Calculated properties

Ti6PtTe2 (space group No. 189) by r²SCAN+SOC (remark: doubtful: it includes the strain energy of another functional's geometry) -> formation energy from the elements -0.62 eV per atom
Ti3FeN (space group No. 63), sulfur atom occupying a nitrogen lattice site, 1 in 6 by SOGGA -> density of states within about 0.4 eV of the Fermi energy 0.737 states/eV per atom
SrMgPd2Ga (space group No. 119), (100) surface, 6.3 Å film by mBEEF -> density of states within about 0.2 eV of the Fermi energy 0.495 states/eV per atom
nine-layer rhombohedral barium ruthenate, strontium atom occupying a barium lattice site (site 2 of 2), 1 in 6 by r2SCAN meta-GGA -> lattice constant a 5.732 Å, lattice constant c 21.50 Å, mean dopant-site bond length (CN = 12) 2.910 Å, atomic volume change ΔΩ/Ω_0 -1.023 %
TaMoN (space group No. 160), (11-20) surface, 7.4 Å film by r²SCAN+SOC (remark: doubtful: it includes the strain energy of another functional's geometry) -> surface energy σ 2.84 J/m^2
titanium dioxide (space group No. 180) by MACE-MPA-0 (machine-learned potential) -> volume per atom 20.2 Å³ per atom [experiment: TiO2 (P42/mnm): volume 10.39 Å³/atom (300 K, diffraction)]
SrTcO3 (space group No. 12) by r2SCAN meta-GGA -> shortest nearest-neighbor distance 1.827 Å
WNiP (space group P31m), C substituting for P (3-fold site), 1 in 9 by r2SCAN meta-GGA -> lattice constant a 5.733 Å, lattice constant c 3.784 Å, mean dopant-site bond length (CN = 3) 2.028 Å, atomic volume change ΔΩ/Ω_0 -1.730 %